Within DFT (PBEsol), YSeF (P4/nmm, #129) is found to have a calculated minimum direct energy gap of 0.816 eV.
Within sX-LDA, Rb2PdF6 (Fm-3m, #225) is found to have a calculated minimum direct energy gap of 5.263 eV.
Within HSE06 hybrid DFT, the (001) face of PbAl2TiO6 (C2/c, #15) (t_film = 8.3 Å) is found to have a calculated minimum direct energy gap of 3.596 eV.
Within HSE12s, the (001) surface of TlPO3 (P21/c) (18.1 Å film) is found to have a calculated minimum direct energy gap of 5.331 eV.
A sheet of GaAlSeS (P-3m1) (1 layer) was studied in HISS, where its calculated minimum direct energy gap equals 4.009 eV.
The (100) face of KLi2As (Pmmn, #59) (t_film = 8.9 Å) was studied in r2SCAN meta-GGA, where its calculated minimum direct energy gap equals 1.559 eV.
wurtzite BP (P63mc, #186) was studied in HSE06@PBE, where its calculated minimum direct energy gap equals 3.600 eV. In the lab, BP (F-43m) shows a smallest direct gap of 4.25 eV (film, photo- and electroreflectance).
Within TASK, the (11-20) surface of Ca2MgO3 (P-3m1) (8.1 Å film) (remark: doubtful) is found to have a calculated minimum direct energy gap of 3.390 eV.
The (100) face of KHS (Cmcm, #63) (t_film = 7.0 Å) was studied in DFT (PBEsol), where its calculated minimum direct energy gap equals 3.071 eV.
The (11-20) face of KNaPH (P3m1, #156) (t_film = 9.9 Å) was studied in HISS, where its calculated minimum direct energy gap equals 1.877 eV.
Within DFT (PBEsol), the (110) surface of CdGeN2 (I-42d) (3.5 Å film) is found to have a calculated minimum direct energy gap of 1.838 eV.
Within r2SCAN meta-GGA, the (11-20) face of In2Ga2AsSb3 (P3m1, #156) (t_film = 11.0 Å) is found to have a calculated minimum direct energy gap of 0.861 eV.
The (11-20) face of YLuO3 (R3c, #161) (t_film = 5.7 Å) was studied in r2SCAN meta-GGA, where its calculated minimum direct energy gap equals 3.999 eV.
Within r2SCAN+D3(BJ)-ATM, the (110) face of HfWO4 (I41md, #109) (t_film = 4.8 Å) is found to have a calculated minimum direct energy gap of 0.438 eV.
Within HSEsol, a 2D sheet of LiAlP2S6 (C2/c, #15) (1 monolayer) is found to have a calculated minimum direct energy gap of 4.075 eV.
Within r2SCAN+D3(BJ)-ATM, the (010) face of wolframite-type MgMoO4 (P2/c, #13) (t_film = 11.4 Å) is found to have a calculated minimum direct energy gap of 3.147 eV. In experiments on MgMoO4 (C2/m), the optical gap is 4.97 eV (the energy at which the edge's Urbach tails converge, from 100 to 500 K, by optical absorption, on a single crystal).
Within DFT (PBEsol), the (001) face of TlAt (Fm-3m, #225) (t_film = 14.0 Å) is found to have a calculated minimum direct energy gap of 1.663 eV.
MgZnS2 (P3m1, #156) was studied in HSE06 hybrid DFT, where its calculated minimum direct energy gap equals 3.639 eV.
Within HISS, IrSF (P3m1) is found to have a calculated minimum direct energy gap of 3.778 eV.
Within r2SCAN meta-GGA, La2OSe2 (Cmc21, #36) is found to have a calculated minimum direct energy gap of 2.557 eV.
The (110) surface of chalcopyrite GaAlAs2 (I-42d) (14.0 Å film) was studied in r2SCAN meta-GGA, where its calculated minimum direct energy gap equals 1.664 eV.
Within HSE06 hybrid DFT, the (11-20) face of MgZn3SSe3 (P3m1, #156) (t_film = 7.9 Å) is found to have a calculated minimum direct energy gap of 3.401 eV.
NaCa3Bi2H (Immm) was studied in TM, where its calculated minimum direct energy gap equals 1.237 eV.
Within HSE06 hybrid DFT, the (100) face of Pb5SSe2Te2 (I4mm, #107) (t_film = 9.3 Å) is found to have a calculated minimum direct energy gap of 1.206 eV.
Within HSE06 hybrid DFT, the (11-20) surface of CaHSBr (P63mc) (6.5 Å film) is found to have a calculated minimum direct energy gap of 4.862 eV.
The (11-20) face of BaSnO3 (R-3, #148) (t_film = 11.4 Å) was studied in HSE06 hybrid DFT, where its calculated minimum direct energy gap equals 4.207 eV. Experiment gives bulk BaSnO3 (cubic perovskite, Pm-3m) a smallest direct gap of 3.5 eV (approximate).
The (100) face of CaO2 (Pna21, #33) (t_film = 3.5 Å) was studied in HSE06 hybrid DFT, where its calculated minimum direct energy gap equals 4.914 eV.
The (001) face of BeTlBr3 (C2/m, #12) (t_film = 10.8 Å) was studied in GAM, where its calculated minimum direct energy gap equals 3.863 eV.
The (010) surface of PbS2 (Pnnm) (10.5 Å film) was studied in evGW0@PBEsol, where its calculated minimum direct energy gap equals 1.568 eV.
Within HSE06 hybrid DFT, the (010) surface of CsK4H5 (C2/m) (8.1 Å film) is found to have a calculated minimum direct energy gap of 3.340 eV.
Zn3SSeTe (Imm2, #44) was studied in HSE06@PBE, where its calculated minimum direct energy gap equals 1.986 eV.
The (11-20) face of GaAlAsSb (R3m, #160) (t_film = 10.4 Å) was studied in HSE06 hybrid DFT, where its calculated minimum direct energy gap equals 1.425 eV.